{"compound": "2H-SiC", "space_group": "P63mc", "system": "-1.5% biaxial strain in the (0001) plane", "lab value": "unstrained SiC (P63mc): volume = 10.34 Å³/atom (diffraction)", "method": "rSCAN", "volume per atom [Å3/atom]": 10.1}